First-principles data

[r²SCAN] ScPuF6 [Fm-3m]: conduction-band effective mass = 16.00 m₀
[r2SCAN+U] MnFe₃Sb₂P₆O₂₄ [P1]: effective density of states at the valence band edge at 300 K = 3.3e+20 per cm³, energy offset ΔE to the next same-spin valence band = 0.16 eV, energy separation between the spin-up and spin-down valence-band maxima = 0.23 eV
[r²SCAN] FeYSi₃ [I4mm]: average interband ε₂ between 800 and 2500 nm = 27
[r2SCAN shifted to the HSE06 gap] hafnium oxysulfate [Pnma]: n (E ∥ a, λ = 589 nm) = 1.63, refractive index at 589 nm for light polarized along b = 1.70, n_c(589 nm) = 1.66
[r2SCAN+rVV10] Nb₂Cs₃Br₉ [P6₃/mmc]: energy offset ΔE to the next same-spin valence band = 0.00 eV
[r²SCAN] Y6ScPd3 [Cmc21]: heat of formation = -0.5 eV/atom
[r2SCAN+rVV10] SrBaSiSe₄ [P2₁/m]: atomic volume = 29 Å³ per atom
[HSE06] PdAg₂BaF₆ [C2/m]: theoretical VBM–CBM gap = 3.3 eV
[r2SCAN+rVV10] UAc₃K₃S₈ [R-3m]: electric field gradient (EFG) V_zz at potassium nuclei = -1.02 ×10²¹ V/m², EFG asymmetry parameter η at the K site = 0.52, magnitude of C_Q(K) = 1.49 MHz, highest nuclear quadrupole resonance frequency of potassium = 0.777 MHz, electric field gradient (EFG) V_zz at actinium nuclei = 21.0 ×10²¹ V/m², EFG asymmetry parameter η at the Ac site = 0.33
[r2SCAN+U] CuMg6CoO8 [P4/mmm]: ε_2 at 3 eV excluding the intraband (Drude) term = 0.19, ε_2 at 5 eV excluding the intraband (Drude) term = 0.66
[r²SCAN] CuNa₂KF₈ [P-1]: atomic volume = 13 Å³ per atom
[r²SCAN] MgCu2Ge [Cmcm]: unscreened Drude plasma frequency ħω_p = 5.73 eV, lowest bare plasma energy over all polarisations = 5.32 eV, lowest volume plasmon energy E_p = 15.52 eV, plasmonic FOM (−Re ε/Im ε) at 633 nm = 0.38, solar-weighted absorptance of an optically thick sample = 35 %, T_lum (film thickness 10 nm) = 26 %
[r²SCAN] NpK₃O₄ [P2/c]: total magnetic moment per atom = 0.2 μ_B/atom
[r²SCAN] AgLi₂P₂O₇ [C2/c]: heat of formation = -2.1 eV/atom
[r²SCAN] CoNb [R-3m]: d_NN(Co–Co) = 2.41 Å, minimum Nb–Co interatomic distance = 2.53 Å, d_NN(Nb–Nb) = 2.57 Å
[r²SCAN] SnCo₃Mg₂ [R-3m]: heat of formation = 0.0 eV/atom
[r²SCAN] Pt₅Ti₄Sc [P4/mmm]: unscreened Drude plasma frequency ħω_p = 5.12 eV, lowest bare plasma energy over all polarisations = 4.99 eV, lowest volume plasmon energy E_p = 12.34 eV, plasmonic FOM (−Re ε/Im ε) at 633 nm = 0.31, solar-weighted absorptance of an optically thick sample = 39 %, T_lum (film thickness 10 nm) = 25 %
[r²SCAN] AuCu3-type ScIn3 [Pm-3m]: atomic volume = 23 Å³ per atom [expt.: volume = 22.18 Å³/atom (diffraction)]
[HSE06] PbRhKH₆ [F-43m]: theoretical direct band gap = 3.01 eV, theoretical fundamental gap including spin–orbit effects = 2.29 eV, theoretical smallest same-k valence-to-conduction gap with SOC = 2.94 eV
[r²SCAN] Sc₂BaO₄ [Cmcm]: number of electrons in occupied 5p states per Ba atom = 5.9, occupied Ba 5p band centre relative to the VBM = -10.33 eV, number of electrons in occupied 3d states per Sc atom = 1.2, occupied Sc 3d band centre relative to the VBM = -2.20 eV, number of electrons in occupied 2p states per O atom = 5.1, occupied O 2p band centre relative to the VBM = -1.71 eV
[r²SCAN] ordered Mg₀.₅Zn₀.₅Zr₃ [Pm-3]: d_NN(Zr–Zr) = 2.74 Å, minimum Zr–Zn interatomic distance = 3.10 Å, minimum Mg–Zr interatomic distance = 3.12 Å
[r²SCAN] rhombohedral AlLiK₂F₆ [R-3m]: minimum Al–F interatomic distance = 1.80 Å, minimum Li–F interatomic distance = 1.94 Å, minimum K–F interatomic distance = 2.73 Å
[r2SCAN+rVV10] SrPdBi [P63/mmc]: average Bader volume per Sr atom = 20.4 Å³, average Bader volume per Pd atom = 28.0 Å³, average Bader volume per Bi atom = 36.5 Å³
[r²SCAN] Al₂Ga₅Mg₅ [C2/m]: ε_1 at 633 nm = -29, absorptive part ε_2 of the complex permittivity for 633 nm light = 33
[r²SCAN] Ni₉Mg₅P₇ [P-6]: minimum Ni–P interatomic distance = 2.17 Å, minimum Mg–P interatomic distance = 2.57 Å
[r²SCAN] CsK3Cd2H8 [P-3m1]: minimum Cd–H interatomic distance = 1.79 Å, minimum K–H interatomic distance = 2.46 Å, minimum Cs–H interatomic distance = 2.97 Å
[r²SCAN] ZnNiDy [P-62m]: ε_1 at 633 nm = -4.2, absorptive part ε_2 of the complex permittivity for 633 nm light = 18
[r²SCAN] CsZn₄BO₁₁P₂ [P2₁/m]: number of electrons in occupied 3p states per P atom = 1.0, occupied P 3p band centre relative to the VBM = -5.10 eV, number of electrons in occupied 2p states per O atom = 5.2, occupied O 2p band centre relative to the VBM = -2.96 eV
[r²SCAN] Co₂MnHf₈ [C2/m]: ρλ product along the least favorable axis = 23.3 ×10⁻¹⁶ Ω m²
[r²SCAN] W₄TaTi [Cmmm]: elastic tensor component C44 = 83.1 GPa, elastic tensor component C55 = 128 GPa, elastic tensor component C66 = 87.5 GPa
[r²SCAN] AgBiF4 [I41/amd]: theoretical VBM–CBM gap = 3.4 eV
[r²SCAN] ZnAuHf₄N₂ [P-6m2]: atomic volume = 16 Å³ per atom